DFT results

formula	space group	system	experiment	theory	remark	result
Al7Ni	I4/mmm	biaxially strained by +3.6% in the (001) plane	-	DFT-LDA	-	volume 15.3 Å³ per atom
CdI2-type SiS2	-	-	-	HSEsol	-	calculated lowest direct bandgap 2.803 eV
Zr3La4O12	R-3	biaxially strained by +0.5% in the (0001) plane	-	SCAN	-	hole effective mass (harmonic mean over directions) 1.171 m₀
hexagonal GaN	-	-	band gap = 3.4 eV (wurtzite, at Γ)	HSE06@PBE	-	calculated electronic band gap 3.21 eV
beta-MnO2	-	-	volume = 9.24 Å³/atom (diffraction)	DFT (PBEsol)	-	volume 9.0 Å³ per atom
ordered Sn0.5Ge0.5	P63/mmc	-	-	DFT (PBEsol)	-	volume 23.7 Å³ per atom
TlAgTeO3	Iba2	-	-	rev-vdW-DF2	-	distance from tellurium to the furthest atom in its first coordination sphere 1.915 Å
MoSeTe	P-6m2	-	-	PBE+D3(BJ)	without LO-TO splitting	highest-frequency Γ mode without LO–TO splitting 336 cm^-1
GaMn3	Pm-3n	-	-	PET-OMat-S (machine-learned potential)	without LO-TO splitting	highest-frequency Γ mode without LO–TO splitting 302 cm^-1
FeBi2ScO6	R3	-	-	SevenNet-0 (machine-learned potential)	-	compression modulus 79 GPa
Cs2SiF6	Fm-3m	pressurized to 5 GPa	Cs2SiF6 (Fm-3m) at ambient pressure: volume = 19.52 Å³/atom (diffraction)	r2SCAN meta-GGA	-	volume 16.6 Å³ per atom
beta-NaFeO2-type InLiSe2	-	biaxially strained by -2% in the (010) plane	unstrained InLiSe2 (Pna21): band gap = 2.85 eV	HSE06@PBE	-	calculated lowest direct bandgap 2.564 eV
Ti2CaBaO6	Amm2	biaxially strained by +2% in the (001) plane	-	DFT (PBEsol)	-	CBM effective mass 0.85 m₀
Li4In3GaSe8	R3m	-	-	PET-OMAD-S (machine-learned potential)	-	volume 24.9 Å³ per atom
ordered Ga0.5Al0.5N	P3m1	ordering with P3m1 symmetry, 25% of pairs unlike	-	DFT (PBEsol)	-	cell parameter a 3.147 Å; c 10.19 Å; ρ_calc 4.741 g/cm3; mean NN distance 1.911 Å
RhCo3	Pm-3m	-	-	MACE-MPA-0 (machine-learned potential)	-	Hill-averaged shear modulus G_H 105.9 GPa; Hill Young's modulus E_H 268.4 GPa; C11 289.8 GPa; C12 144.2 GPa; C44 136.0 GPa; ν_H 0.268
Co3Fe5	C2/m	biaxially strained by -1.2% in the (001) plane	-	DFT (PBEsol)	-	distance from iron to the furthest atom in its first coordination sphere 2.437 Å; relative change in the (001) interplanar spacing 0.973 %
VInO4	I41/a	with the lattice vectors of YVO4	unstrained VInO4 (Cmcm): highest zone-centre phonon = 918 cm⁻¹ (Raman)	DFT (PBEsol)	without LO-TO splitting	highest-frequency Γ mode without LO–TO splitting 776 cm^-1
HgZn5S6	P3m1	-	-	Stillinger-Weber (force field)	-	volume 20.6 Å³ per atom
HfZrWMo3	R3m	-	-	optB86b-vdW	-	density of states within about 0.2 eV of the Fermi energy 0.515 states/eV per atom
TeI	-	nanosheet, strained -1.5% along both in-plane axes	-	DFT (PBEsol)	doubtful	strain energy per atom 1.931 meV/atom
Bi2Te3	R-3m	at 4.5 GPa	Bi2Te3 (R-3m) at ambient pressure: volume = 33.95 Å³/atom (diffraction)	optB88-vdW	-	volume 32.2 Å³ per atom
Ru2Pt	Immm	-	-	SCAN	-	density of states within about 0.2 eV of the Fermi energy 0.715 states/eV per atom; avg. Fermi velocity v_F 5.408 10⁵ m/s
hexagonal CrSi2	-	pressurized to 1.5 GPa	CrSi2 (P6222) at ambient pressure: smallest direct gap = 0.67 eV (optical absorption)	HSE06 hybrid DFT	-	calculated lowest direct bandgap 1.480 eV